Calculated properties

Mn4GaAl5 (P4/mmm) / DFT (r2SCAN) / computed band gap 0.0 eV
KYGeS4 (P21) / DD-r²SCANH with spin-orbit coupling / computed band gap 4.4 eV; vs lab value: band gap = 3.15 eV
Mo3S3Br (R-3) / r²SCAN+rVV10 / computed band gap 0.0 eV; vs lab value: band gap = 0 eV (PbMo6S8 type, a metal, no gap)
YSc3S6 (P21/m) / r²SCAN+rVV10 / computed band gap 1.0 eV
SrMg4Sn2 (P42/mnm) / DFT (r2SCAN) / computed band gap 0.0 eV
Al2GeS (I-42d) / hybrid DFT (HSE06) / computed band gap 1.8 eV
Nd2Zn15Ge2 (R-3m) / DFT (r2SCAN) (remark: 4f levels left out) / computed band gap 0.0 eV
CuGaGeTe4 (I-4) / hybrid DFT (HSE06) / computed band gap 0.8 eV
Tb4RhIn (F-43m) / DFT (r2SCAN) (remark: 4f levels left out) / computed band gap 0.0 eV
Ba4Fe2Se4I5 (I4/m) / hybrid DFT (HSE06) / computed band gap 2.1 eV
BiCuW2O8 (P-1) / hybrid DFT (HSE06) / computed band gap 2.3 eV; vs lab value: smallest direct gap = 1.95 eV (triclinic, powder, UV-vis absorption)
Sr2Mg16In (Cm) / DFT (r2SCAN) / computed band gap 0.0 eV